Computed values

compound, space group, experimental value, functional, remark, result
La12Pd5Sn, Immm, -, DFT-r2SCAN, -, DOS at the Fermi level (SOC included) 0.94 per eV per atom
monoclinic Li5ReO5, C2/m, -, DFT-r2SCAN, -, principal component of the electric field gradient at the rhenium site -16.5 ×10²¹ V/m²; Re-site field-gradient asymmetry parameter 0.38; Re quadrupolar coupling magnitude 776 MHz; highest nuclear quadrupole resonance frequency of rhenium 227 MHz
triclinic C10H8Cl2CuN2, P-1, -, r2SCAN+rVV10, -, formation enthalpy -0.12 eV/atom
BaCuGe, Pnma, -, DFT-r2SCAN, -, "absorption cross section per particle volume (C_abs/V) for a small sphere immersed in water, 400 to 700 nm 21 μm²/μm³; absorption cross section per particle volume (C_abs/V) for a small sphere immersed in water, 700 to 1350 nm 5.7 μm²/μm³"
SrY3V4O16, P-4m2, -, DFT-r2SCAN, -, magnetization 0.035 T; DOS spin polarization at E_F -96 %
tetragonal Sr2Zn4In3Al, P-4m2, -, DFT-r2SCAN, -, "absorption cross section per particle volume (C_abs/V) for a small sphere immersed in water, 400 to 700 nm 15 μm²/μm³; absorption cross section per particle volume (C_abs/V) for a small sphere immersed in water, 700 to 1350 nm 7.0 μm²/μm³"
rhombohedral Th2Co17, R-3m, -, DFT-r2SCAN, -, calculated band gap 0.00 eV
FeRhIr4, Pmmm, -, DFT-r2SCAN, -, logarithmic volume derivative of the magnetic moment 0.95; bulk modulus B 312 GPa
YAg2Al2, I4/mmm, -, DFT-r2SCAN, "metallic, and in good metals electrons carry most of the heat", "bulk/shear modulus ratio 2.84; v_l 4.64 km s⁻¹; transverse speed of sound 2.27 km s⁻¹; v_m 2.55 km s⁻¹; Debye temperature 280 K; κ_L,min 0.69 W/mK"
SrNiRhCu, R3m, -, DFT-r2SCAN, -, nearest-neighbour Ni–Rh distance 2.42 angstrom; nearest-neighbour Ni–Cu distance 2.46 angstrom; nearest-neighbour Sr–Cu distance 2.93 angstrom
α-MgSO4, -, bulk modulus = 64.11 GPa (neutron powder diffraction to 6.4 GPa at room temperature), DFT-r2SCAN, -, ∂E_g/∂p 72.1 meV/GPa; calculated dE_g/d ln V -5.13 eV; calculated hydrostatic deformation potential of the lowest direct gap (dE/d ln V) -6.55 eV; bulk modulus B 71.2 GPa
rhombohedral Sr3ScRhO6, R-3c, -, DFT-r2SCAN, -, "bulk/shear modulus ratio 1.78; v_l 6.21 km s⁻¹; transverse speed of sound 3.52 km s⁻¹; v_m 3.91 km s⁻¹; Debye temperature 489 K; κ_L,min 1.3 W/mK"